Simulation summary

| Formula | Space group | Case | Method | Remark | Result | measured |
|---|---|---|---|---|---|---|
| V$_4$CN$_3$ | P3m1 | - | LAK | - | density of states N(E) averaged over approximately E$_F$ ± 0.2 eV 0.651 states/eV per atom | - |
| rock-salt ScP | Fm$\bar{3}$m | - | DFT (PBE) | - | density of states N(E) averaged over approximately E$_F$ ± 0.2 eV 0.128 states/eV per atom | - |
| TiSb | Fm-3m | - | DFT (PBE) | - | density of states N(E) averaged over approximately E$_F$ ± 0.2 eV 1.079 states/eV per atom; mean Fermi velocity ⟨v$_F$⟩ 3.424 10⁵ m/s; relative energy vs. the P63/mmc polymorph 167.2 meV/atom | - |
| MoFeGa | I4mm | +3.6% uniaxial strain along [001] | DFT (PBE) | doubtful | density of states N(E) averaged over approximately E$_F$ ± 0.2 eV 0.733 states/eV per atom; mean Fermi velocity ⟨v$_F$⟩ 3.011 10⁵ m/s | - |
| NbCoSi | P$\bar{6}$2m | - | rSCAN | - | density of states N(E) averaged over approximately E$_F$ ± 0.2 eV 0.758 states/eV per atom | - |
| InLiSe | P4/mmm | - | DFT (PBEsol) | - | density of states N(E) averaged over approximately E$_F$ ± 0.2 eV 0.339 states/eV per atom; mean Fermi velocity ⟨v$_F$⟩ 7.195 10⁵ m/s; G$_{VRH}$ 14.55 GPa; E$_{Hill}$ 37.41 GPa; single-crystal elastic constant C11 53.26 GPa; single-crystal elastic constant C12 18.15 GPa | - |
| Co$_3$Mn$_2$S$_2$ | R$\bar{3}$m | biaxially strained by -3% in the (0001) plane | DFT (PBEsol) | - | density of states N(E) averaged over approximately E$_F$ ± 0.2 eV 0.769 states/eV per atom; DOS spin polarization near E$_F$ 67.02 %; maximum local spin moment 3.409 Bohr magnetons; strain energy per atom 19.17 meV/atom; mean in-plane normal stress in the tension-positive convention -8.770 GPa | - |
| AgAl | Fd$\bar{3}$m | - | DFT (PBEsol) | - | density of states N(E) averaged over approximately E$_F$ ± 0.2 eV 0.456 states/eV per atom; mean Fermi velocity ⟨v$_F$⟩ 8.787 10⁵ m/s | - |
| CoAg2Al | P3m1 | at 10 GPa | DFT-LDA | - | density of states N(E) averaged over approximately E$_F$ ± 0.2 eV 0.605 states/eV per atom; mean Fermi velocity ⟨v$_F$⟩ 4.092 10⁵ m/s; DOS spin polarization near E$_F$ -33.24 %; maximum local spin moment 0.965 Bohr magnetons | - |
| Li$_4$NiPdAs$_4$ | C2/m | biaxially strained by +0.5% in the (001) plane | DFT (PBEsol) | - | density of states N(E) averaged over approximately E$_F$ ± 0.2 eV 0.197 states/eV per atom; strain energy per atom 0.247 meV/atom; mean in-plane normal stress in the tension-positive convention 0.582 GPa | - |
| RuCuAl6 | P-6m2 | - | DFT (PBEsol) | - | density of states N(E) averaged over approximately E$_F$ ± 0.2 eV 0.369 states/eV per atom | - |
| WSiC2 | P3m1 | -1% biaxial strain in the (0001) plane | DFT-LDA | doubtful: the average over energy may be far from the value at the Fermi level itself, and can even change the other way | density of states N(E) averaged over approximately E$_F$ ± 0.2 eV 0.317 states/eV per atom | - |
| Pd$_3$GaBiS$_2$ | R$\bar{3}$m | - | DFT (PBEsol) | - | density of states N(E) averaged over approximately E$_F$ ± 0.2 eV 0.423 states/eV per atom | - |
| PtNi$_3$GeSi$_3$ | Pm | - | PW91 | - | density of states N(E) averaged over approximately E$_F$ ± 0.2 eV 0.311 states/eV per atom | - |
| WMoN$_2$ | P3m1 | +2.25% strain along [0001], no Poisson relaxation | r2SCAN meta-GGA | - | density of states N(E) averaged over approximately E$_F$ ± 0.2 eV 0.665 states/eV per atom; strain energy per atom 11.88 meV/atom; uniaxial stress (+ tensile, − compressive) 14.07 GPa | - |
| rock-salt ZrN | Fm$\bar{3}$m | - | DFT (PBEsol) | - | density of states N(E) averaged over approximately E$_F$ ± 0.2 eV 0.325 states/eV per atom; mean Fermi velocity ⟨v$_F$⟩ 10.46 10⁵ m/s; G$_{VRH}$ 157.9 GPa; E$_{Hill}$ 395.4 GPa; single-crystal elastic constant C11 583.9 GPa; single-crystal elastic constant C12 106.4 GPa | shear modulus 160 GPa, Young's modulus 510 GPa (fcc), C11 471 GPa (295 K, neutron scattering), C12 88 GPa (rock salt) |
| ScV$_2$N$_2$Br | P$\bar{6}$m2 | uniaxial [1$\bar{1}$00] strain of +4.5% | r2SCAN+rVV10 | - | density of states N(E) averaged over approximately E$_F$ ± 0.2 eV 0.789 states/eV per atom; strain energy per atom 19.42 meV/atom; uniaxial stress (+ tensile, − compressive) 10.27 GPa | - |
| RuPdNi$_2$Ge$_4$ | Pm | - | DFT (PBE) | - | density of states N(E) averaged over approximately E$_F$ ± 0.2 eV 0.357 states/eV per atom | - |
| Ru$_2$Co$_4$NiPt | P2/m | biaxially strained by -3% in the (010) plane | DFT (PBE) | - | density of states N(E) averaged over approximately E$_F$ ± 0.2 eV 1.431 states/eV per atom; DOS spin polarization near E$_F$ -13.89 %; maximum local spin moment 1.639 Bohr magnetons; mean in-plane normal stress in the tension-positive convention -12.97 GPa | - |
| SbO2F | P4/mmm | - | DFT (PBEsol) | - | density of states N(E) averaged over approximately E$_F$ ± 0.2 eV 0.127 states/eV per atom | - |
| YPbPSe | P4/mmm | on the lattice of YPbPS | DFT (PBEsol) | doubtful | density of states N(E) averaged over approximately E$_F$ ± 0.2 eV 0.054 states/eV per atom | - |
| Pd$_2$RuNiGe$_2$ | P$\bar{6}$m2 | at 5 GPa | DFT (PBEsol) | - | density of states N(E) averaged over approximately E$_F$ ± 0.2 eV 0.537 states/eV per atom | - |
| PbSiCSn | R3m | - | rev-vdW-DF2 | - | density of states N(E) averaged over approximately E$_F$ ± 0.2 eV 0.299 states/eV per atom | - |
| Hf$_2$Cr$_3$N$_5$ | I4/mmm | - | DFT (PBEsol) | not the ground state | density of states N(E) averaged over approximately E$_F$ ± 0.2 eV 0.543 states/eV per atom; DOS spin polarization near E$_F$ 36.67 % | - |
| Ba$_2$CuO$_2$Te | P4/mmm | +1% strain along [001], no Poisson relaxation | DFT (PBE) | - | density of states N(E) averaged over approximately E$_F$ ± 0.2 eV 0.403 states/eV per atom; strain energy per atom 0.457 meV/atom; uniaxial stress (+ tensile, − compressive) 0.742 GPa | - |
| corundum V$_2$O$_3$ | R$\bar{3}$c | - | DFT-LDA | doubtful | density of states N(E) averaged over approximately E$_F$ ± 0.2 eV 0.368 states/eV per atom; DOS spin polarization near E$_F$ 9.45 % | - |
| TiW$_3$CN$_3$ | P3m1 | - | WC | - | density of states N(E) averaged over approximately E$_F$ ± 0.2 eV 0.520 states/eV per atom; maximum local spin moment 0.044 Bohr magnetons; DOS spin polarization near E$_F$ -9.08 % | - |
| Hg$_2$STe | R3m | - | DFT-LDA | - | density of states N(E) averaged over approximately E$_F$ ± 0.2 eV 0.084 states/eV per atom | - |
| Sn$_4$PbGe$_3$ | Pm | [010], [001] shear strain component = +1.5% | PBE+D3(BJ) | - | density of states N(E) averaged over approximately E$_F$ ± 0.2 eV 0.097 states/eV per atom | - |
| FeCoPdCu | Pmmm | biaxially strained by +3% in the (001) plane | LAK | - | density of states N(E) averaged over approximately E$_F$ ± 0.2 eV 0.504 states/eV per atom; mean Fermi velocity ⟨v$_F$⟩ 4.193 10⁵ m/s; DOS spin polarization near E$_F$ -61.45 %; maximum local spin moment 3.284 Bohr magnetons | - |
| NaAlSi | P4/nmm | uniaxial [001] strain of -0.75% | DFT (PBEsol) | - | density of states N(E) averaged over approximately E$_F$ ± 0.2 eV 0.139 states/eV per atom | - |
| PtAl2 | P4/mmm | - | DFT (PBEsol) | - | density of states N(E) averaged over approximately E$_F$ ± 0.2 eV 0.417 states/eV per atom; mean Fermi velocity ⟨v$_F$⟩ 7.993 10⁵ m/s | - |